When HgSiO$_{3}$ (R-3) is calculated with HSE, the average volume per atom is 10.9 Å^3/atom.
When CsRbSeO$_{4}$ (P3m1) is calculated with r²SCAN, the average volume per atom is 21.0 Å^3/atom.
When A15 Ti3Ir (Pm-3n) is calculated with r²SCAN, the average volume per atom is 15.8 Å^3/atom. Experimentally, Ti3Ir (Pm-3n) has a volume of 15.64 Å³/atom (diffraction).
When HfNbN$_{2}$ (P6$_{3}$/mmc) is calculated with r²SCAN, the average volume per atom is 11.2 Å^3/atom.
When K2PoI6 (Fm-3m) is calculated with r2SCAN+rVV10, the average volume per atom is 44.0 Å^3/atom.
We ran HSE on PON (Pnma) and found that its average volume per atom is 13.5 Å^3/atom.
When BiGaO$_{4}$ (Cmmm) is calculated with r²SCAN, the average volume per atom is 11.8 Å^3/atom.
When Pd$_{2}$CuIn (I4/mmm) is calculated with GGA-PBEsol, the average volume per atom is 14.9 Å^3/atom.
We ran r²SCAN on Si$_{2}$N$_{2}$Te (Cmc2$_{1}$) and found that its average volume per atom is 16.3 Å^3/atom.
When spinel HgIn$_{2}$S$_{4}$ is calculated with HSE, the average volume per atom is 23.3 Å^3/atom. In the lab, it shows a volume of 22.57 Å³/atom (diffraction).
When Sr$_{2}$GeTe (Cmcm) is calculated with r²SCAN, the average volume per atom is 33.6 Å^3/atom.
When Na$_{2}$PdH$_{6}$ (Fm-3m) is calculated with r²SCAN, the average volume per atom is 10.7 Å^3/atom.
When Bi$_{2}$MgHfO$_{6}$ (P2$_{1}$/c) is calculated with r²SCAN, the average volume per atom is 12.9 Å^3/atom.
We ran rev-vdW-DF2 on GaIBr4Cl4 (C2) and found that its average volume per atom is 32.1 Å^3/atom.
When TiTaS$_{4}$ (P-3m1) is calculated with r²SCAN, the average volume per atom is 20.2 Å^3/atom.
When LiCaN (Pnma) is calculated with r²SCAN, the average volume per atom is 14.1 Å^3/atom.
We ran r2SCAN+rVV10 on RbAgBr$_{2}$ (Cmcm) and found that its average volume per atom is 32.8 Å^3/atom.
When ScMgRhPt (P4/nmm) is calculated with r²SCAN, the average volume per atom is 16.1 Å^3/atom.
We ran r2SCAN+rVV10 on KZr$_{3}$AsS$_{4}$ (P2/m) and found that its average volume per atom is 24.5 Å^3/atom.
We ran r²SCAN on YAu$_{2}$Al$_{2}$ (I4/mmm) and found that its average volume per atom is 19.6 Å^3/atom.
When Cu$_{3}$VTe$_{2}$S$_{2}$ (Cmm2) is calculated with r²SCAN, the average volume per atom is 22.5 Å^3/atom.
We ran r²SCAN on ordered Rb$_{0.5}$K$_{0.5}$BrO$_{3}$ (R3m) and found that its average volume per atom is 17.5 Å^3/atom.
When CeCo6Ni6B6 (R-3m) is calculated with r²SCAN, the average volume per atom is 10.0 Å^3/atom.
We ran r2SCAN+rVV10 on K$_{2}$MoSe$_{4}$ (Pnma) and found that its average volume per atom is 30.8 Å^3/atom.